How well do first-principles methods describe SnP3 (R-3m)?

Lattice constant c: calculated: DFT-PBE 10.77 Å; DFT-r2SCAN 10.76 Å; DFT-PBEsol 10.27 Å | expt.: 10.521 Å (XRD); 10.512 Å (SnP3 type, hexagonal axes)
Volume: calculated: WC 20.46 Å³/atom; RPBE 22.57 Å³/atom; PET-OMAD-S (machine-learned potential) 20.26 Å³/atom; DFT-PBEsol 20.21 Å³/atom; PBE+rVV10L 21.03 Å³/atom; PET-MAD-S 1.6 (machine-learned potential) 20.85 Å³/atom; PET-OMat-S (machine-learned potential) 21.45 Å³/atom; DFT-r2SCAN 21.26 Å³/atom; optB86b-vdW 20.99 Å³/atom; optB88-vdW 21.9 Å³/atom; r2SCAN+rVV10 20.85 Å³/atom; SevenNet-l3i5 (machine-learned potential) 21.68 Å³/atom; DFT-PBE 21.63 Å³/atom; DFT (LDA) 19.66 Å³/atom | expt.: 20.65 Å³/atom (diffraction)
Density: calculated: optB86b-vdW 4.19 g/cm³; DFT-r2SCAN 4.13 g/cm³; r2SCAN+rVV10 4.21 g/cm³; DFT-PBEsol 4.34 g/cm³; DFT-PBE 4.061 g/cm³ | expt.: 4.1 g/cm³ (273 K)
Lattice constant a: calculated: DFT-r2SCAN 7.396 Å; DFT-PBEsol 7.384 Å; DFT-PBE 7.46 Å | expt.: 7.366 Å (XRD); 7.367 Å (XRD); 7.378 Å (diffraction)